DFT results

vdW-DF-C09 run on Fe2MnNi5Pd4 (space group No. 25) finished: density of states within about 0.4 eV of the Fermi level = 0.858 states/eV per atom, spin polarisation near the Fermi level = -39.93 %, largest spin moment on one atom = 3.430 μB
PBE+U run on Cr2O7Rb2Sb2 (space group No. 12) finished: formation energy = -1.89 eV per atom
MACE-MPA-0 (machine-learned potential) run on In2MoO6Ti (space group No. 123) (remark: without LO-TO splitting) finished: highest zone-center phonon frequency = 492 cm⁻¹
DFT-LDA run on GaS (space group I4/mcm) finished: volume = 19.2 Å³ per atom [experiment: GaS (P63/mmc): volume 21.57 Å³/atom (diffraction)]
DFT-LDA run on GaInSb2 (space group No. 156) finished: formation energy = -0.08 eV per atom
PET-MAD-S 1.6 (machine-learned potential) run on CsO (cesium peroxide) (space group No. 71) finished: volume = 26.3 Å³ per atom [experiment: volume 26.11 Å³/atom (diffraction)]
PBE+U run on BaO6PbSn2 (space group No. 123) (remark: doubtful) finished: hole mass (harmonic mean over directions) = 1.504 m_e
GGA-PBE run on C2SiZr (space group No. 186) finished: calculated band gap = 0.70 eV
SevenNet-0+D3(BJ) (machine-learned potential) run on NaOSY (space group No. 25) finished: formation energy = -2.15 eV per atom
GFN1-xTB (tight binding) run on Co3PdSi4 (space group No. 146), at a pressure of 16 GPa finished: volume = 11.4 Å³ per atom
GGA-PBEsol run on S3TaTeW, 2D slab finished: calculated band gap = 0.00 eV
DFT-LDA run on NaBr (space group Pm-3m) finished: mean electron effective mass = 0.27 electron masses